Computed values

Within r2SCANh, löllingite-type RuAs₂ is found to have a volume of 16.6 Å³ per atom. As measured, it has a volume of 16.61 Å³/atom (diffraction).
CsSCN in Pnma was studied in r²SCAN, where its volume equals 26.7 Å³ per atom. When it is measured, the volume is 26.31 Å³/atom (diffraction).
BaSnS2 in P21/c was studied in r2SCAN+rVV10, where its volume equals 28.8 Å³ per atom. As measured, it has a volume of 28.57 Å³/atom (diffraction).
monoclinic Li₂In₂SiS₆ in Cc was studied in MS2, where its volume equals 22.1 Å³ per atom. In experiments on it, the volume is 21.87 Å³/atom (296 K, diffraction).